vdW-DF-C09 predicts that CsVAs2Te7 in C2 (remark: doubtful: it includes the strain energy of another functional's geometry) has a formation energy of -0.02 eV/atom.
MACE-MPA-0 (machine-learned potential) gives MnCoGeSi in P21 a formation energy of -0.32 eV/atom.
PET-MAD-S 1.6 (machine-learned potential) gives CuInAsCl in I212121 a formation energy of -0.38 eV/atom.
LDA gives ordered CdSe0.5S0.5 in P4/mmm (remark: doubtful: it includes the strain energy of another functional's geometry) a formation energy of -0.49 eV/atom.
PET-OMat-S+D3(BJ) (machine-learned potential) gives ordered Sn0.125Si0.875C in R3m a formation energy of -0.11 eV/atom.
MACE-MPA-0 (machine-learned potential) predicts that InAlC in F-43m has a formation energy of 1.10 eV/atom.
GGA-PBE gives HfCo2PdSi4 in Pm a formation energy of -0.41 eV/atom.
MACE-MPA-0 (machine-learned potential) predicts that MnFeCr4S8 in F-43m (remark: not the ground state) has a formation energy of -0.61 eV/atom.
r²SCAN predicts that Mg3CdZn2Te6 in Pm has a formation energy of -0.79 eV/atom.
SCAN predicts that Bi2Pb2O7 in Fd-3m (remark: doubtful: it includes the strain energy of another functional's geometry) has a formation energy of -1.02 eV/atom.
PBE+U predicts that Li8Eu7Sn10 in Cmmm has a formation energy of -0.52 eV/atom.
LDA gives Mn2AuIn in P4/mmm a formation energy of 0.24 eV/atom.
GGA-PBEsol gives NaTaO3 in R3c a formation energy of -2.70 eV/atom. Measurements on NaTaO3 (orthorhombic perovskite, Pnma) find a formation enthalpy of -1378 kJ/mol, or -2.856 eV/atom (powder, 298 K, oxide melt solution calorimetry with thermochemical cycle).
rSCAN predicts that Ga8Te3Se3S2 in Pm (remark: doubtful: it includes the strain energy of another functional's geometry) has a formation energy of -0.59 eV/atom.
LDA predicts that ScInAlN3 in P3m1 (remark: doubtful: it includes the strain energy of another functional's geometry) has a formation energy of -1.22 eV/atom.
MACE-MPA-0 (machine-learned potential) predicts that ZrTiSe4 in P-3m1 (remark: doubtful: it includes the strain energy of another functional's geometry) has a formation energy of -1.18 eV/atom.
PET-OMat-S (machine-learned potential) predicts that antifluorite Mg2Pb has a formation energy of -0.04 eV/atom. As measured, Mg2Pb (Fm-3m) has a formation enthalpy of -12.6 kcal/mol.
r2SCAN+rVV10 gives SnPt2MoS8 in Cm (remark: doubtful: it includes the strain energy of another functional's geometry) a formation energy of -0.50 eV/atom.
PET-MAD-S 1.6 (machine-learned potential) predicts that ordered Cd0.25Zn0.75S0.875Se0.125 in Cm has a formation energy of -0.93 eV/atom.
GGA-PBEsol predicts that inverse perovskite Ba3PbO in Pm-3m has a formation energy of -1.41 eV/atom.
r2SCAN+rVV10 gives ordered LiBr0.5I0.5 in R3m (remark: doubtful: it includes the strain energy of another functional's geometry) a formation energy of -1.73 eV/atom.
MACE-MPA-0 (machine-learned potential) gives L11 PdAg in R-3m a formation energy of -0.05 eV/atom.
GGA-PBE gives pyrite-type PtBi2 in Pa-3 a formation energy of -0.23 eV/atom.
GGA-PBEsol predicts that NaPF6 in R-3 has a formation energy of -2.78 eV/atom.